{"formula": "cubic Li₂RhAl", "sg": "F4̄3m, cubic", "xc": "PET-MAD-S 1.6 (machine-learned potential)", "formation energy [eV per atom]": -0.49}
{"formula": "orthorhombic TiZr₂NbN₄", "sg": "Cmmm, orthorhombic", "xc": "DFT (PBEsol)", "volume [Å³ per atom]": 10.9}
{"formula": "Ca2CuO2Cl2", "sg": "I4/mmm", "experiment": "volume 15.99 Å³/atom (diffraction)", "xc": "DFT (PBEsol)", "volume [Å³ per atom]": 15.6}
{"formula": "tetragonal Ga₂PSb", "sg": "P4̄m2, tetragonal", "case": "(001) biaxial strain, ε = +1.5%", "xc": "PET-MAD-S 1.6 (machine-learned potential)", "energy relative to the unstrained cell [meV/atom]": 3.337, "mean in-plane stress, positive in tension [GPa]": 1.439}
{"formula": "trigonal GeSi₃", "sg": "P3m1, trigonal", "xc": "PET-MAD-S 1.6 (machine-learned potential)", "volume [Å³ per atom]": 20.8}
{"formula": "trigonal Ce₂ZrSe₆", "sg": "P3̄m1, trigonal", "xc": "DFT (LDA)", "volume [Å³ per atom]": 24.3}
{"formula": "orthorhombic gallium", "sg": "Cmce, orthorhombic", "case": "(001) biaxial strain, ε = -3.6%", "experiment": "Ga (Cmce): a = 4.523, b = 7.661, c = 4.524 Å (diffraction, on the paper's own axes); unstrained Ga (complex, Cmce): density 5.91 g/cm³ (298 K)", "xc": "DFT (PBEsol)", "lattice constant a [Å]": 4.336, "density [g/cm³]": 6.230, "mean distance to the nearest neighbour [Å]": 2.445, "shortest distance from Ga to its first shell of neighbours [Å]": 2.445, "strain normal to the (001) plane [%]": 3.095}
{"formula": "cubic lead hafnate", "sg": "Pm3̄m, cubic", "case": "P = 3 GPa", "experiment": "PbHfO3 (Pbam) at ambient pressure: volume 14.10 Å³/atom (100 K, diffraction)", "xc": "DFT (PBEsol)", "volume [Å³ per atom]": 13.6}